Calculated properties

* tetragonal Ni7PdSi4 (No. 121): mBEEF mean atomic volume 12.4 Å³/atom
* cubic BaSrFe2C6 (No. 225): HSE06 hybrid DFT net magnetic moment μ 0.82 Bohr magnetons per atom
* monoclinic Cs2MgPbSeS3 (No. 8): HSE06 hybrid DFT enthalpy of formation -0.97 eV per atom
* Ga3NP2 (I-4m2), -2% uniaxial strain along [001]: HSE06 hybrid DFT calculated bandgap 1.24 eV
* tetragonal BeCdO2 (No. 122), -1% uniaxial strain along [100]: SCAN+rVV10 mean atomic volume 10.3 Å³/atom
* trigonal Pb2GeSn (No. 156): r2SCAN meta-GGA mean atomic volume 35.2 Å³/atom
* monoclinic Pb2Zn3CdO6 (No. 5): SevenNet-l3i5 (machine-learned potential) (remark: without LO-TO splitting) top zone-centre optical mode 552 cm⁻¹
* Nb2WTaC4 (Cm): r2SCAN meta-GGA volumetric mass density 11.04 g/cc, average nearest-neighbor distance 2.219 Å, lattice parameter along the a axis 7.702 Å, b lattice parameter 3.012 Å, unit cell dimension c 7.798 Å, conventional unit-cell parameter β 95.24 °
* monoclinic CuSeO3 (No. 11): HISS largest local magnetic moment (spin contribution) 0.793 μ_B [expt.: CuSeO3 (monoclinic, P21/c): ordered moment 0.73 μB (for Cu, 1.5 K, neutron diffraction)]
* BaPdAs (P-6m2): r2SCAN meta-GGA enthalpy of formation -1.07 eV per atom
* rhombohedral ScIn3AlN5 (No. 160), +1% uniaxial strain along [1-100]: r2SCAN+D3(BJ) mean atomic volume 14.2 Å³/atom
* rhombohedral Sr2AuAs (No. 160): mTASK calculated bandgap 1.29 eV
* cubic NaCaAlH6 (No. 216): DFT (PBEsol) elastic modulus C44 31.00 GPa, ν (Hill average) 0.207, longitudinal wave speed cL in a polycrystal 6.646 km/s, transverse sound velocity vt of the polycrystalline aggregate 4.041 km/s, elastic-constant Debye temperature TD 620.8 K
* tetragonal GaAl4Sb5 (No. 82): DFT (PBEsol) (remark: without LO-TO splitting) top zone-centre optical mode 310 cm⁻¹
* Sr2PtZnN (P4/mmm): DFT-LDA DOS near EF (about ±0.2 eV) 0.601 states/eV per atom
* trigonal K2PbSnAs2 (No. 156): LAK calculated bandgap 0.50 eV
* trigonal CdHgZn4S6 (No. 156): PET-OMat-S+D3(BJ) (machine-learned potential) (remark: without LO-TO splitting) top zone-centre optical mode 338 cm⁻¹
* trigonal ScYAlN3 (No. 164): MS0 electron effective mass 0.32 m₀
* V3Cu (Cmmm), at 10 GPa: DFT (PBEsol) DOS near EF (about ±0.2 eV) 0.850 states/eV per atom, mean Fermi speed 3.453 10⁵ m/s
* Ni2Al (Fd-3m), on the lattice of Ni2In: optB88-vdW calculated bandgap 0.00 eV
* trigonal Pb3GeSn2 (No. 156): PET-OMAD-S (machine-learned potential) (remark: without LO-TO splitting) top zone-centre optical mode 191 cm⁻¹
* orthorhombic NaGaH4 (No. 63): DFT (PBEsol) enthalpy of formation -0.11 eV per atom
* tetragonal Ni2AgZn (No. 123): HSE06 hybrid DFT enthalpy of formation 0.04 eV per atom
* monoclinic CSi3 (No. 8): PET-OMAD-S (machine-learned potential) enthalpy of formation 0.11 eV per atom
* Ta2Au3 (P4/nmm): vdW-DF2 mean atomic volume 19.3 Å³/atom
* orthorhombic TaAu3 (No. 59): r2SCAN meta-GGA lowest zone-center optical phonon frequency (negative if imaginary) 51.49 cm⁻¹
* hexagonal Ta4Ni3 (No. 191): HSE06 hybrid DFT elastic-constant Debye temperature TD 402.2 K
* monoclinic AgHgPSe4 (No. 7): DD-RSH-CAM calculated bandgap 1.99 eV
* monoclinic CaFeS2O8 (No. 12): HSE06 hybrid DFT volumetric mass density 3.097 g/cc, average nearest-neighbor distance 1.588 Å, lattice parameter along the a axis 8.183 Å, b lattice parameter 5.300 Å, unit cell dimension c 7.131 Å, conventional unit-cell parameter β 92.59 °
* rhombohedral Al2B5N6P (No. 160): DFT (PBEsol) DOS near EF (about ±0.4 eV) 0.046 states/eV per atom, isotropic shear modulus μ (Hill approximation) 150.2 GPa, Young's modulus E in the Hill approximation 375.8 GPa, elastic modulus C11 430.6 GPa, elastic modulus C12 131.4 GPa, elastic modulus C13 132.6 GPa
* Au2AgZn (P4/mmm), at 4 GPa: r2SCAN+SOC mean atomic volume 15.9 Å³/atom
* SrAg2Al2 (I4/mmm): MS-PBEl (remark: doubtful: it includes the strain energy of another functional's geometry) enthalpy of formation -0.28 eV per atom